Calculated properties

compound & symmetry & system & method & remark & result & experiment \\
\hline
F4 Li1 V1 & P21/c & - & PBE+U & - & formation energy from the elements -3.23 eV atom⁻¹ & - \\
Al3 B1 C1 Pt3 & Amm2 & - & PET-OMat-S (machine-learned potential) & - & formation energy from the elements 0.18 eV atom⁻¹ & - \\
C2 Nb1 Ti1 & P4/mmm & - & revPBE & - & DOS within ~0.2 eV of EF 0.328 states/eV per atom; avg. Fermi velocity vF 6.184 10⁵ m/s & - \\
Bi1 O3 Tl1 & Pm-3m & - & DFT-r2SCAN & - & atomic volume 15.5 Å³ per atom & - \\
KLaHf2O6 & P4/mmm & at 1.5 GPa & PW91 & - & theoretical E_gap 3.41 eV & - \\
Al2 S1 Se1 & P-6m2 & - & DFT (LDA) & - & theoretical smallest valence-to-conduction band gap at the same k-point 2.176 eV & - \\
Mo1 S6 Se2 W3 & P3m1 & +3% uniaxial strain parallel to [11-20] & optB88-vdW & - & theoretical E_gap 0.35 eV & - \\
Hf2 S3 Se1 & Cm & - & PBE+D3(BJ) & doubtful: the gap is so narrow that the bands may be inverted & conduction-band effective mass 1.96 m_0 & - \\
CuZr2 & I4/mmm & - & DFT-PBE & - & lowest ω_opt(Γ) (< 0 if imaginary) 136.2 cm^-1 & - \\
Co2 Fe3 Ni1 & Cmmm & +2% biaxial strain parallel to (001) & DFT-PBE & - & cell parameter a 3.973 Å; unit-cell parameter b 11.93 Å; c-axis length 2.917 Å; crystal density 8.263 g/cc; nearest-neighbor distance averaged over all atoms 2.457 Å; distance from nickel to the closest atom in its first coordination shell 2.465 Å & - \\
Mg4 S1 Se3 & Pm-3m & +1.2% shear, axes [001] and [110] & PBE0@PBE & - & theoretical E_gap 3.39 eV & - \\
Al4AsSb3 & P-4m2 & - & DFT-PBE & without LO-TO splitting & ω_max(Γ) 338 cm^-1 & - \\
C1 Ge2 Pb1 & R3m & - & AM05 & - & atomic volume 21.0 Å³ per atom & - \\
Ge1 O6 Si2 & C2 & +1.6% biaxial strain parallel to (001) & DFT-PBE & - & conduction-band effective mass 0.55 m_0 & - \\
B3 Ga2 P5 & Imm2 & -2.4% uniaxial strain parallel to [001] & DFT-PBEsol & - & theoretical smallest valence-to-conduction band gap at the same k-point 0.502 eV & - \\
Mo1 S8 W3 & P-6m2 & -1.5% biaxial strain parallel to (0001) & PBE+D3(BJ) & without LO-TO splitting & ω_max(Γ) 473 cm^-1 & - \\
Ge1 Hf1 O8 Sn2 & Imm2 & - & DFT-PBEsol & - & conduction-band effective mass 0.24 m_0 & - \\
Cd6S3Se2Te & P4/mmm & at 4 GPa & DFT (LDA) & doubtful & DOS within ~0.4 eV of EF 0.175 states/eV per atom & - \\
Cu1 F4 Sc1 & Cmmm & P = 1 GPa & DFT-PBEsol & - & cell parameter a 6.686 Å; c-axis length 3.236 Å; crystal density 3.922 g/cc; nearest-neighbor distance averaged over all atoms 2.032 Å & - \\
Ag1 Cd1 N1 & P63/mmc & same cell size and shape as AgZnN & DFT-PBEsol & - & nearest-neighbor distance averaged over all atoms 2.227 Å; average distance from the Cd site to its 3 nearest neighbors 1.939 Å & - \\
Al2AsP & R3m & - & PBE+D3 & - & atomic volume 22.1 Å³ per atom & - \\
Pt2Ni2GeSi3 & Pm & - & PET-OMat-S (machine-learned potential) & - & atomic volume 14.1 Å³ per atom & - \\
Bi1 Li1 O2 & P63/mmc & - & DFT-PBE & - & atomic volume 17.3 Å³ per atom & Bi1 Li1 O2 (Ibam): volume 14.51 Å³/atom (diffraction) \\
Sb3AlN3As & P3m1 & - & DFT-PBEsol & doubtful & DOS within ~0.2 eV of EF 0.288 states/eV per atom & - \\